Cs2Na2O5Sb2 (Cm), under biaxial strain of +2% in the (010) plane / MACE-MPA-0 (machine-learned potential) / volume 26.6 Å³ per atom
MgNi2O3 (P-3m1), -3% biaxial strain in the (0001) plane / PBEsol / net magnetic moment 0.67 μB per atom
CrGe4Mn3 (R3) / PBEsol / density of states within about 0.2 eV of the Fermi level 0.754 states/eV per atom / spin polarisation near the Fermi level 21.57 % / largest spin moment on one atom 2.047 μB
ZrTi7N8 (C2/m), +1% biaxial strain in the (001) plane / AM05 / density of states within about 0.4 eV of the Fermi level 0.403 states/eV per atom
Cs2AgCuO2 (C2/m) / MACE-MPA-0 (machine-learned potential) / lowest optical phonon at the zone centre (negative if imaginary) 32.73 cm⁻¹
zirconium germanate (ZrGeO4) (P-4m2), at p = 3 GPa / PBEsol / mean electron effective mass 0.26 electron masses
Al2Cd4CuIr (R3m) / PBEsol / density of states within about 0.2 eV of the Fermi level 0.375 states/eV per atom
HfO6Sr2Ti (Amm2), under biaxial strain of -1.5% in the (100) plane / MACE-MPA-0 (machine-learned potential) / energy relative to the unstrained cell 5.069 meV/atom / mean in-plane stress, positive in tension -4.222 GPa
SrCaTi2O6 (Fm-3m) / PBEsol / mean electron effective mass 0.53 electron masses
wurtzite cadmium(II) oxide (P6_3mc), under biaxial strain of +3% in the (11-20) plane / PBE / computed band gap 0.00 eV [experiment: unstrained CdO (Fm-3m): optical gap 2.1 eV (mostly optical gaps, may exceed electronic gap)]
Mo3Nb3Ti2 (Pmm2), under biaxial strain of -1.2% in the (010) plane / rev-vdW-DF2 / computed band gap 0.00 eV
CoTe2Zn (R3m) / PBEsol / lattice constant a 4.138 Å / lattice constant c 20.27 Å / density 6.288 g/cm³ / mean distance to the nearest neighbour 2.504 Å
C4NbTa3 (Pmmm) / revPBE (remark: doubtful: it includes the strain energy of another functional's geometry) / energy relative to the I4/mmm order -0.833 meV/atom
Bi2Te3 (R-3m), -0.5% biaxial strain in the (0001) plane / PBE+D3 / volume 34.8 Å³ per atom [experiment: unstrained Bi2Te3 (R-3m): volume 33.87 Å³/atom (diffraction)]
CMoNTi2W (Imm2), under biaxial strain of +1.5% in the (001) plane / SevenNet-l3i5 (machine-learned potential) / energy relative to the unstrained cell 6.983 meV/atom / mean in-plane stress, positive in tension 5.728 GPa
Ge2SSe3, sheet / PBE / density of states within about 0.2 eV of the Fermi level 0.225 states/eV per atom
1T-hafnium diselenide (P-3m1), at p = 4 GPa / PBE+D3(BJ) / volume 22.2 Å³ per atom
Sn2Pb3Si3 (R3m) / PET-MAD-S 1.6 (machine-learned potential) / volume 31.5 Å³ per atom
CoFeNi (P3m1), +3.6% [0001]/[1-100] shear strain / PBE / net magnetic moment 1.61 μB per atom [experiment: unstrained Fe0.333Co0.333Ni0.333 (alloy, Fm-3m): saturation moment per atom 1.702 μB (5 K, SQUID magnetometry)]
Cs2CoSe2 (Ibam) / PBEsol (remark: not the ground state) / net magnetic moment 0.60 μB per atom
CCaFKO3 (P-6m2), under biaxial strain of +1% in the (0001) plane / PBEsol / computed band gap 4.34 eV
lanthanum yttrium sulfide (LaYS3) (P3m1), uniaxial [11-20] strain of -0.5% / LDA / energy relative to the unstrained cell 0.049 meV/atom / uniaxial stress, positive in tension -0.133 GPa
Ge5Si4Sn (Cm), [001] axis strained by -3%, remaining dimensions unchanged / r²SCAN / energy relative to the unstrained cell 11.75 meV/atom / uniaxial stress, positive in tension -5.460 GPa
AlGaNP (P3m1) / SevenNet-0 (machine-learned potential) / bulk modulus 63 GPa
LaO6RbSrTe (F-43m), at p = 6 GPa / PBE (remark: doubtful) / hole mass (harmonic mean over directions) 1.918 m_e
GdPt2Sn2Y (R3m) / PET-OMat-S (machine-learned potential) / formation energy -1.01 eV per atom
gallium antimonide (GaSb) (Cmcm) / PBEsol / mean distance to the nearest neighbour 2.800 Å / lattice constant a 5.644 Å / lattice constant b 6.104 Å / lattice constant c 15.78 Å / mean distance from the Ga site to its 8 nearest neighbours 2.984 Å
Al4As2PSb (Pmm2), with the lattice vectors of Ga4PAs2Sb / PET-OMat-S (machine-learned potential) (remark: without LO-TO splitting) / highest zone-center phonon frequency 402 cm⁻¹
Mg2Pb3S4Se (R3m) / PBE / mean electron effective mass 0.30 electron masses
brookite titania, uniaxial [001] strain of -3% / GFN1-xTB (tight binding) / volume 9.5 Å³ per atom [experiment: unstrained TiO2 (Pbca): volume 10.72 Å³/atom (diffraction)]
C2NbTa3 (Cm) / MACE-MPA-0 (machine-learned potential) / energy relative to the P2/m order 1.768 meV/atom
AlGaIn2O6 (P-6m2), under biaxial strain of +0.5% in the (0001) plane / PBEsol / energy relative to the unstrained cell 0.453 meV/atom / mean in-plane stress, positive in tension 1.534 GPa